First-principles data

GGA-PBEsol run on rock-salt HfN (space group Fm-3m) finished: single-crystal elastic constant C44 = 125.5 GPa, Poisson's ratio from the Hill-averaged bulk and shear moduli = 0.255, longitudinal sound speed in the polycrystalline material = 6.083 km s⁻¹, transverse wave speed cT in a polycrystalline solid = 3.490 km s⁻¹, elastic Debye temperature θD = 513.2 K; vs observed: C44 150 GPa (295 K, neutron scattering), Poisson's ratio 0.28 (sound velocity), Debye temperature 291 K (NaCl type, 298 K, diffraction, X-ray Debye-Waller factors)
GGA-PBE run on ordered Sn0.5Si0.5O2 (space group P2_1/c, no. 14) finished: avg. NN distance at the Sn site (6 neighbors) = 2.065 Å